Simulation summary

Mo3Ga3Ge2As (C2, no. 5) by HSE => theoretical VBM–CBM gap 0.00 eV
RhIr4 (I4/m, no. 87) by r²SCAN => theoretical VBM–CBM gap 0.00 eV
NaMgAlH6 (P321, no. 150) by HSE => theoretical VBM–CBM gap 3.79 eV
Th3MnSi5 (Imma, no. 74) by r²SCAN => theoretical VBM–CBM gap 0.00 eV
AgBi15O8F32 (P1) by HSE => theoretical VBM–CBM gap 2.46 eV
CsPb2BiSe2S2 (R-3m, no. 166) by HSE06 with spin-orbit coupling => theoretical VBM–CBM gap 0.81 eV
BiCuS2 (C2/m, no. 12) by HSE => theoretical VBM–CBM gap 1.19 eV; vs measured: BiCuS2 (Pnma): band gap = 1.65 eV
LaRu2ZnP (P4/nmm, no. 129) by r²SCAN => theoretical VBM–CBM gap 0.00 eV
Ag2BiBrClF3 (P-1) by HSE => theoretical VBM–CBM gap 3.10 eV
CaCdP2S6 (C2) by DD-r²SCANH with spin-orbit coupling => theoretical VBM–CBM gap 4.28 eV
Mg10Cd4SnTe16 (Pma2) by HSE => theoretical VBM–CBM gap 1.81 eV
Cu2MoTe4 (I-42m, no. 121) by HSE => theoretical VBM–CBM gap 0.90 eV
BaTh2N3F (Pnma, no. 62) by HSE => theoretical VBM–CBM gap 2.62 eV
As2Te3 (arsenic(III) telluride) (P21/c, no. 14) by HSE06+D3 => theoretical VBM–CBM gap 0.60 eV; vs measured: band gap = 1.0 eV
SrMn3InAl7Te16 (P1) by HSE => theoretical VBM–CBM gap 2.19 eV
KCu3S2 (P-3m1) by DD-r²SCANH with spin-orbit coupling => theoretical VBM–CBM gap 2.71 eV; vs measured: KCu3S2 (C2/m): band gap = 1.46 eV (powder, UV-vis absorption)
LiNbO3-type ZnSnO3 (R3c) by G0W0 with spin-orbit coupling => theoretical VBM–CBM gap 3.67 eV; vs measured: band gap = 3.4 eV
AgPt17S36 (P-3m1, no. 164) by HSE06+D3 => theoretical VBM–CBM gap 0.00 eV
Ba3SrTi4O12 (I4mm) by HSE => theoretical VBM–CBM gap 3.32 eV
NiRhP6 (C2/m) by r²SCAN => theoretical VBM–CBM gap 0.00 eV
KLaNb4O12 (Amm2, no. 38) by HSE => theoretical VBM–CBM gap 3.45 eV
ordered Ba0.8Sr0.2O2 (I4/m, no. 87) by HSE => theoretical VBM–CBM gap 3.95 eV
TlBaMg2VO4(PO4)2 (P-3, no. 147) by HSE => theoretical VBM–CBM gap 3.79 eV
(C16H17ONSe)(C16H17O2N) (P1, no. 1) by G0W0 with spin-orbit coupling => theoretical VBM–CBM gap 4.62 eV
ThB2O5 (C2/c, no. 15) by r²SCAN0 => theoretical VBM–CBM gap 8.00 eV
V16Mo16O87Se (Cm, no. 8) by HSE => theoretical VBM–CBM gap 1.29 eV
Mg2SnSe3 (C2/c, no. 15) by DD-r²SCANH with spin-orbit coupling => theoretical VBM–CBM gap 1.33 eV
SrH2Te2O8 (P21/c, no. 14) by HSE => theoretical VBM–CBM gap 4.18 eV
CsBiO2 (C2/c, no. 15) by HSE => theoretical VBM–CBM gap 3.41 eV
Cr2Sn3O8(P2O7)2 (P-1) by HSE => theoretical VBM–CBM gap 3.83 eV
CdBeTe2 (P-42c, no. 112) by HSE => theoretical VBM–CBM gap 2.57 eV
MoSi2N4 (P63/mmc) by HSE => theoretical VBM–CBM gap 2.24 eV; vs measured: MoSi2N4 (P-6m2): band gap = 1.94 eV (film, 2D layer grown by CVD)